In the lab, ZrO2 (P21/c) shows a = 5.147, b = 5.204, c = 5.313 Å (X-ray powder diffraction, on the paper's own axes) and a density of 5.82 g/cm³ (monoclinic). When monoclinic ZrO2 is calculated with PBEsol, the a is 5.131 Å, the b is 5.215 Å, the cell length c is 5.297 Å, the ρ is 5.856 g cm⁻³, the mean NN distance is 2.084 Å and the interaxial angle β in the conventional cell is 99.58 °.
We ran PBEsol on K1 P1 Sn1 in P63mc and found that its direction-averaged hole mass mh (harmonic mean) is 0.383 m₀, its Hill-averaged shear modulus GH is 20.03 GPa, its E_Hill is 49.55 GPa, its C11 is 67.97 GPa and its C12 is 20.34 GPa.
Measurements on unstrained BaS (NaCl structure, Fm-3m) find a smallest direct gap of 3.94 eV (2 K, at X). We ran HSE06 on rock salt BaS in Fm-3m ((001) biaxial strain, ε = +1.6%) and found that its computed min. direct gap is 3.302 eV.
Measurements on ScNi2Sn (Fm-3m) find a volume of 15.10 Å³/atom (diffraction). We ran SCAN on L21 ScNi2Sn and found that its cell volume per atom is 14.8 Å³/atom.
When CdSe (P63mc) is measured, the volume is 28.05 Å³/atom (diffraction). When wurtzite CdSe in P63mc is calculated with revPBE, the cell volume per atom is 30.5 Å³/atom.
In the lab, CoSi (P213) at ambient pressure shows a Debye temperature of 625 K (single crystal, from elastic constants, from measured low-temperature elastic constants). When B20 CoSi in P213 (at 1.5 GPa) is calculated with PBEsol, the longitudinal sound speed in the polycrystalline material is 7.840 km/s, the polycrystalline transverse sound velocity is 4.358 km/s and the Debye temperature from elastic constants is 660.2 K.
We ran PBEsol on Al3 Cu1 in Pm-3m and found that its bulk modulus is 101 GPa.
We ran LDA on As1 Fe1 Na1 in P4/nmm and found that its DOS near EF (about ±0.2 eV) is 0.523 states/eV per atom.
When NbFeSb half-Heusler is calculated with PBEsol, the bulk modulus is 184 GPa.
We ran PBEsol on L12 Ag3Au in Pm-3m and found that its ρ is 12.97 g cm⁻³, its mean NN distance is 2.867 Å, its a is 4.055 Å, its mean bond length at the Au site for 12-fold coordination is 2.867 Å and its mean bond length at the Ag site for 12-fold coordination is 2.867 Å.
When β-LiAl in Fd-3m (ε_[111] = -3%, uniaxial) is calculated with PBEsol, the (ρλ)_c is 53.74 10⁻¹⁶ Ω m², the E_strained − E_unstrained is 5.355 meV/atom and the σ (uniaxial, tension positive) is -4.052 GPa.
Experiment gives unstrained Os (hexagonal, P63/mmc) a resistivity of 9.5 μΩ cm (298 K). We ran PBEsol on Os in P63/mmc (+2.25% shear deformation between [0001] and [1-100]) and found that its electron-phonon resistivity at 300 K is 7.0 micro-ohm cm.